First-principles data

At the r²SCAN+rVV10 level, a two-dimensional crystal of Pt₂SnS₂Te₃Se (uniaxial Δa/a0 = +1.2%, with a the shortest lattice vector) shows a strain energy of 1.268 meV atom⁻¹ and an in-plane uniaxial stress (+ tensile, − compressive) of 0.842 N/m.
According to LDA, trigonal Ge₂SbGaTe₅ [P3m1] (+1.6% equibiaxial strain in (0001), other strain components zero) has a density of states within about 0.2 eV of the Fermi energy of 0.270 states/eV per atom.
According to GGA-PBEsol, 2H-SiC has an a of 3.075 angstrom, a unit-cell parameter c of 5.047 angstrom, a density ρ of 3.221 g/cm^3, a ⟨dNN⟩ of 1.883 angstrom, a minimum first-shell distance around C of 1.883 angstrom and a distance from C to its farthest first-shell neighbor of 1.897 angstrom. In the lab, it shows a = 3.08 Å (2H, approximate value) and a density of 3.2 g/cm³ (2H wurtzite, single crystal, X-ray density, X-ray diffraction).
At the PET-OMat-S (machine-learned potential) level, perovskite SnBaO₃ (-1.5% [001] uniaxial strain, lateral dimensions fixed) shows a strain energy of 2.689 meV atom⁻¹ and a uniaxial stress σ (positive in tension) of -4.004 GPa.
At the PBE+U level, monoclinic CrAgSrF₇ [C2] shows a formation energy from the elements of -2.88 eV per atom.
At the PET-OMAD-S+D3(BJ) (machine-learned potential) level, monoclinic TiZrHf₂S₈ [P2/m] ([010], [001] shear strain component = +3.38%) shows a strain energy of 1.447 meV atom⁻¹ and a σ_shear of 0.695 GPa.
According to GGA-PBE, tetragonal ZrNiP₂ [P4/nmm] has a density of states within about 0.2 eV of the Fermi energy of 0.432 states/eV per atom.
According to GGA-PBEsol, monoclinic CoPd₅Si₂Ge [Pm] has an a of 6.290 angstrom, a b of 3.519 angstrom, a unit-cell parameter c of 6.364 angstrom, a density ρ of 9.724 g/cm^3, a ⟨dNN⟩ of 2.390 angstrom and an angle between the a and c axes of the conventional cell of 119.3 degrees.
At the revTPSS level, TiTaSiGe [Pmmm] (-4.5% biaxial strain in the (001) plane) (remark: doubtful: the average over energy may be far from the value at the Fermi level itself, and can even change the other way) shows a density of states within about 0.2 eV of the Fermi energy of 0.505 states/eV per atom.
According to r²SCAN, CoNiSi2 [P4/mmm] (remark: doubtful: it includes the strain energy of another functional's geometry) has a formation energy from the elements of -0.28 eV per atom.
At the GGA-PBEsol level, MgZnO2 [Ima2] shows a distance from O to its farthest first-shell neighbor of 1.989 angstrom.
At the r²SCAN level, tetragonal MgNaAs [P4/nmm] (-1% uniaxial strain parallel to [100]) (remark: without LO-TO splitting) shows a highest phonon wavenumber at q = 0 (without LO–TO splitting) of 318 cm-1.
At the GGA-PBEsol level, MnTaC2 [Amm2] shows a volume per atom of 9.2 Å³/atom.
At the GGA-PBE level, monoclinic SiGe [Cm] (under biaxial strain of -0.8% in the (010) plane) (remark: without LO-TO splitting) shows a highest phonon wavenumber at q = 0 (without LO–TO splitting) of 474 cm-1. In experiments on Si0.5Ge0.5 (diamond-type random alloy, Fd-3m), the highest zone-centre phonon is 490 cm⁻¹ (film, 300 K, Raman scattering).
According to GGA-PBEsol, orthorhombic TiZr₂HfO₈ [Pmm2] (at a pressure of 6 GPa) has a calculated band gap of 1.80 eV.
At the BLYP+D3(BJ) level, Mg2CdZnTe4 [P3m1] shows a volume per atom of 32.2 Å³/atom.
At the PET-OMat-S (machine-learned potential) level, rhombohedral Cu₂AgCo [R-3m] (remark: without LO-TO splitting) shows a highest phonon wavenumber at q = 0 (without LO–TO splitting) of 252 cm-1.
At the GGA-PBE level, zinc-blende AlAs [F-43m] (-4.5% biaxial strain in the (001) plane) shows a density ρ of 3.785 g/cm^3, a ⟨dNN⟩ of 2.444 angstrom, a minimum first-shell distance around As of 2.444 angstrom, a distance from As to its farthest first-shell neighbor of 2.444 angstrom and a strain perpendicular to the (001) plane of 4.091 %. As measured, unstrained AlAs (zincblende, F-43m) has a density of 3.76 g/cm³ (calculated from lattice parameter).
At the GGA-PBE level, orthorhombic Hf₃SiO₄ [Imm2] shows a volume per atom of 12.8 Å³/atom.
According to GGA-PBEsol, monoclinic NbAlO₄ [C2/m] (-2.4% uniaxial strain parallel to [100]) has a volume per atom of 11.6 Å³/atom.
At the GGA-PBE level, hexagonal ReMoS₄ [P-6m2] shows a density of states within about 0.2 eV of the Fermi energy of 0.569 states/eV per atom, a spin polarisation of the electronic states near the Fermi level of 13.51 % and a maximum site-projected spin moment of 0.282 μ_B.
According to PBE+U, monoclinic Fe₃Rb₂O₄ [C2/c] has a maximum site-projected spin moment of 3.690 μ_B.
According to GGA-PBEsol, simple cubic As has a density ρ of 6.380 g/cm^3, a ⟨dNN⟩ of 2.692 angstrom, an a of 2.692 angstrom and a mean bond length between the As site and its 6 nearest neighbours of 2.692 angstrom. In experiments on As (arsenic, R-3m), the density is 5.776 g/cm³ (299 K, X-ray density).
According to HSEsol, orthorhombic NbScN₂O [Cmmm] (+2% [010] uniaxial strain, lateral dimensions fixed) has a calculated direct gap Eg,dir of 2.700 eV.